Calculated properties

Task: estimate the HSE06 result for MoWBeZnN4 (space group P3m1, trigonal).
Answer: computed smallest direct gap 2.01 eV

Q: What does r2SCAN give for CsIrZnH6 (space group Pnma) (no spin)?
A: The computed smallest direct gap is 2.81 eV.

Task: estimate the r2SCAN+rVV10 result for MnSc2HfSe6 (space group P-1).
Answer: computed smallest direct gap 1.20 eV

Task: estimate the r2SCAN result for NiRbO2 (space group I-42d, tetragonal).
Answer: computed smallest direct gap 1.24 eV

Task: estimate the HSEsol result for TiLi3CsS4 (space group P21/m, monoclinic).
Answer: computed smallest direct gap 3.47 eV, computed band gap with SOC 3.43 eV, density 2.51 g/cm^3 and energy relative to the most stable decomposition products 26 meV atom⁻¹

Task: estimate the HSE06 result for CuCaLi3S3 (space group R3m, rhombohedral).
Answer: computed smallest direct gap 3.30 eV

When BiMnO3 (monoclinic distorted perovskite, C2/c) is measured, the band gap is 0.9 eV (powder, soft X-ray emission and absorption). When BiMnO3 (perovskite) is measured, the density is 8.43 g/cm³ (from unit-cell volume).
Q: What does HSE06+D3 give for bismuth manganite (BiMnO3) (space group Cc, monoclinic)?
A: The computed smallest direct gap is 1.94 eV, the density is 7.66 g/cm^3 and the energy relative to the most stable decomposition products is 31 meV atom⁻¹.

Task: estimate the r2SCAN result for Sc4YN5 (space group P-1, triclinic).
Answer: computed smallest direct gap 1.01 eV

Task: estimate the HSE06 result for Ti4CaO9 (space group P4/n, tetragonal).
Answer: computed smallest direct gap 4.37 eV

Task: estimate the HSE06 result for RuIn2O6 (space group P212121, orthorhombic).
Answer: computed smallest direct gap 1.63 eV and density 6.45 g/cm^3

Task: estimate the r2SCAN+rVV10 result for Sn2SrSe5 (space group Pna21, orthorhombic).
Answer: computed smallest direct gap 0.48 eV

Task: estimate the HSE06 result for TcSnBa2O6 (space group P4/mmm, tetragonal).
Answer: computed smallest direct gap 1.73 eV, density 7.23 g/cm^3 and energy relative to the most stable decomposition products 10 meV atom⁻¹

Task: estimate the HSE06 result for FeMn3BaF11 (space group R3c, rhombohedral).
Answer: computed smallest direct gap 2.17 eV

Task: estimate the HSE06 result for VMg5O6 (space group R-3m, rhombohedral).
Answer: computed smallest direct gap 3.33 eV

Task: estimate the r2SCAN+rVV10 result for AlInSrO4 (space group P212121, orthorhombic).
Answer: computed smallest direct gap 3.24 eV

Task: estimate the r2SCAN+rVV10 result for Si3BP5 (space group Cm, monoclinic).
Answer: computed smallest direct gap 0.16 eV

Task: estimate the HSE06 result for In2TeSe (space group P-6m2, hexagonal).
Answer: computed smallest direct gap 0.70 eV

Q: What does HSE06 give for Ti3PdO8 (space group P2/m, monoclinic)?
A: The computed smallest direct gap is 1.75 eV and the density is 5.08 g/cm^3.

Task: estimate the HSE06 result for RuCrBaH6 (space group Cc, monoclinic).
Answer: computed smallest direct gap 2.34 eV

Task: estimate the HSE06 result for HfCdMgLi2O5 (space group P1, triclinic).
Answer: computed smallest direct gap 4.29 eV and computed band gap with SOC 4.26 eV

Experiment gives Cu2Se (fluorite, Fm-3m) a band gap of 1.2 eV (300 K, direct, uncertain). Experiment gives Cu2Se (phase not stated) a band gap of 1.2 eV (possibly direct).
Q: What does HSE06 give for Cu2Se (space group C2/m)?
A: The computed smallest direct gap is 0.69 eV and the computed band gap with SOC is 0.66 eV.

Task: estimate the r2SCAN+rVV10 result for GeS4 (space group I-4c2, tetragonal).
Answer: computed smallest direct gap 2.55 eV

Q: What does HSE06 give for Cs2CI (space group I-42d)?
A: The computed smallest direct gap is 3.66 eV.

Task: estimate the HSE06 result for LiLa3HfTiO9 (space group Pc).
Answer: computed smallest direct gap 5.13 eV and computed band gap with SOC 5.11 eV

Q: What does r2SCAN give for ScAg3GeO5 (space group C2/m, monoclinic)?
A: The computed smallest direct gap is 0.27 eV.

Q: What does HSE06 give for Al2SrF8 (space group Cmmm, orthorhombic)?
A: The computed smallest direct gap is 9.64 eV.

In experiments on Gd2SiO5 (P21/c), the band gap is 5.95 eV.
Task: estimate the HSE06 result for gadolinium oxyorthosilicate (Gd2SiO5) (space group P21/c, monoclinic).
Answer: computed smallest direct gap 6.60 eV and computed band gap with SOC 6.38 eV

Q: What does HSEsol give for Rb2ZnSb2Te5 (space group C2/m)?
A: The computed smallest direct gap is 1.17 eV, the computed band gap with SOC is 0.80 eV, the density is 5.22 g/cm^3 and the energy relative to the most stable decomposition products is 11 meV atom⁻¹.

As measured, MgO (Fm-3m) has a band gap of 7.8 eV (direct).
Q: What does r2SCAN+rVV10 give for magnesium oxide (MgO) (space group P4/mmm, tetragonal) (no spin)?
A: The computed smallest direct gap is 2.61 eV.

Measurements on Ta4PbO11 (R3) find a band gap of 3.8 eV (powder).
Task: estimate the r2SCANh result for Ta4PbO11 (space group P2/c, monoclinic).
Answer: computed smallest direct gap 4.43 eV, computed band gap with SOC 4.29 eV, density 9.15 g/cm^3 and energy relative to the most stable decomposition products 11 meV atom⁻¹

Task: estimate the r2SCAN result for YAuF6 (space group I4/m).
Answer: computed smallest direct gap 2.43 eV

Q: What does HSE06+D3 give for V2TiS7 (space group P-1, triclinic)?
A: The computed smallest direct gap is 0.67 eV and the density is 3.61 g/cm^3.